Calculated properties

With DFT (PBE), we obtain for AlGaIn₂O₆ (P6̄m2) (-4.5% biaxial strain in the (0001) plane) (remark: without LO-TO splitting) a highest Γ-point phonon frequency of 676 cm^-1.
With DFT (PBEsol), we obtain for CdZn2O3 (Imm2) (+1.5% biaxial strain in the (001) plane) (remark: without LO-TO splitting) a highest Γ-point phonon frequency of 522 cm^-1.
Calculations on a free-standing 2D crystal of MoSeTe (-1.2% biaxial strain in its plane) with DFT (PBEsol) (remark: without LO-TO splitting) yield a highest Γ-point phonon frequency of 330 cm^-1.
With PET-MAD-S 1.6 (machine-learned potential), we obtain for anti-ReO3 copper nitride (-3.6% uniaxial strain along [001], other dimensions held) (remark: without LO-TO splitting) a highest Γ-point phonon frequency of 834 cm^-1. In experiments on Cu3N (cubic anti-ReO3, Pm-3m), the highest zone-centre phonon is 629.1 cm⁻¹ (film, FTIR reflectivity and transmissivity).